First-principles data

Ag3In2 (space group Fddd) by SevenNet-0 (machine-learned potential) (remark: without LO-TO splitting) → top optical phonon 153 cm⁻¹
Au₂PtIn₃ (space group P4/mmm, #123) by GGA-PBEsol (remark: without LO-TO splitting) → top optical phonon 167 cm⁻¹
U2Co3Al (space group P63/mmc) by r²SCAN (remark: without LO-TO splitting) → top optical phonon 418 cm⁻¹
InRu₃Ta₈ (space group P4/mmm, #123) by MACE-MPA-0 (machine-learned potential) (remark: without LO-TO splitting) → top optical phonon 180 cm⁻¹
In₂Pd (space group I4/mcm, #140) by MACE-MPA-0 (machine-learned potential) (remark: without LO-TO splitting) → top optical phonon 179 cm⁻¹
Hf₄C₂AsSe (space group P-6m2, #187) by SevenNet-0 (machine-learned potential) (remark: without LO-TO splitting) → top optical phonon 431 cm⁻¹
GeO2 (space group I41/amd) by GGA-PBEsol (remark: without LO-TO splitting) → top optical phonon 797 cm⁻¹ [lab value: GeO2 (rutile-type, P42/mnm): highest zone-centre phonon 873 cm⁻¹ (300 K, micro-Raman spectroscopy)]
Sn₇Ir₂Ca (space group I4/mmm, #139) by PET-OMat-S (machine-learned potential) (remark: without LO-TO splitting) → top optical phonon 176 cm⁻¹
TaLiTe₂ (space group P6₃/mmc, #194) by PET-MAD-S 1.6 (machine-learned potential) (remark: without LO-TO splitting) → top optical phonon 270 cm⁻¹
Al₄Ni₅Co₃ (space group P3m1, #156) by SevenNet-l3i5 (machine-learned potential) (remark: without LO-TO splitting) → top optical phonon 336 cm⁻¹
Y₂Si₂O₇ (space group Fd-3m, #227) by MACE-MPA-0 (machine-learned potential) (remark: without LO-TO splitting) → top optical phonon 738 cm⁻¹
Ca2Ag (space group P-62m) by PET-OMAD-S (machine-learned potential) (remark: without LO-TO splitting) → top optical phonon 205 cm⁻¹
ordered NbMo₀.₅W₀.₅S₅ (space group P-4m2, #115) by PET-OMAD-S (machine-learned potential) (remark: without LO-TO splitting) → top optical phonon 504 cm⁻¹
GaNiPtSc (space group P6₃mc, #186) by PET-OMat-S (machine-learned potential) (remark: without LO-TO splitting) → top optical phonon 230 cm⁻¹
AuIr₂LiO₆ (space group R3, #146) by MACE-MPA-0 (machine-learned potential) (remark: without LO-TO splitting) → top optical phonon 534 cm⁻¹
RuNbLiSi (space group F-43m, #216) by SG4 (remark: without LO-TO splitting) → top optical phonon 476 cm⁻¹
Y4SnTe4 (space group C2/m) by MACE-MPA-0 (machine-learned potential) (remark: without LO-TO splitting) → top optical phonon 157 cm⁻¹
In₃Zn₃Ir₄ (space group P2/m, #10) by PET-MAD-S 1.6 (machine-learned potential) (remark: without LO-TO splitting) → top optical phonon 239 cm⁻¹
ordered ZnSn₀.₅Si₀.₅As₂ (space group I-42m, #121) by PET-MAD-S 1.6 (machine-learned potential) (remark: without LO-TO splitting) → top optical phonon 388 cm⁻¹
ordered WGe₀.₅Sn₁.₅ (space group Cm, #8) by PET-OMAD-S (machine-learned potential) (remark: without LO-TO splitting) → top optical phonon 233 cm⁻¹
Pt₄Zr₃Sb₄ (space group I-42m, #121) by r²SCAN+D3(BJ) (remark: without LO-TO splitting) → top optical phonon 238 cm⁻¹
Zn₃NaRbO₄ (space group Cm, #8) by MACE-MPA-0 (machine-learned potential) (remark: without LO-TO splitting) → top optical phonon 560 cm⁻¹
BaAu2O2 (space group I41/amd) by WC (remark: without LO-TO splitting) → top optical phonon 547 cm⁻¹
CrFCl₂ (space group Immm, #71) by vdW-DF-C09 (remark: without LO-TO splitting) → top optical phonon 546 cm⁻¹
Zn₃Cu₂Pt₃ (space group Immm, #71) by SevenNet-l3i5 (machine-learned potential) (remark: without LO-TO splitting) → top optical phonon 220 cm⁻¹
Mg₂ZnTi (space group P4/mmm, #123) by r²SCAN (remark: without LO-TO splitting) → top optical phonon 339 cm⁻¹
InBi2Se4 (space group R-3m) by GFN1-xTB (tight binding) (remark: without LO-TO splitting) → top optical phonon 187 cm⁻¹
CoIr₂Nb (space group Cmcm, #63) by PET-OMat-S (machine-learned potential) (remark: without LO-TO splitting) → top optical phonon 226 cm⁻¹
Al₆NiRuTi₄ (space group Imm2, #44) by MACE-MPA-0 (machine-learned potential) (remark: without LO-TO splitting) → top optical phonon 343 cm⁻¹
CrCa₃O₆ (space group R3, #146) by MACE-MPA-0 (machine-learned potential) (remark: without LO-TO splitting) → top optical phonon 643 cm⁻¹
C₆H₁₄O₅ (space group C2, #5), at 1.5 GPa by PET-OMat-S+D3(BJ) (machine-learned potential) (remark: without LO-TO splitting) → top optical phonon 3156 cm⁻¹
ordered HfS₀.₅Se₁.₅ (space group P3m1, #156) by PET-OMat-S+D3(BJ) (machine-learned potential) (remark: without LO-TO splitting) → top optical phonon 303 cm⁻¹